Measurements on unstrained SiC (R3m) find a volume of 10.36 Å³/atom (diffraction). GFN1-xTB (tight binding) predicts that orthorhombic SiC in No. 25 (ε_biax = +3% in the (100) plane) (remark: doubtful: it relaxed to a cell whose proportions differ from the given one's by over 8%) has an atomic volume of 12 Å³ per atom.
MACE-MPA-0 (machine-learned potential) predicts that cubic CaLaTa2O6 in No. 225 has an atomic volume of 13 Å³ per atom.
Experimentally, Pt (Fm-3m) has a volume of 15.09 Å³/atom (diffraction). GGA-PBE predicts that hcp Pt in No. 194 has an atomic volume of 16 Å³ per atom.
GGA-PBEsol gives tetragonal Cs2PbSnI6 in No. 83 an atomic volume of 46 Å³ per atom.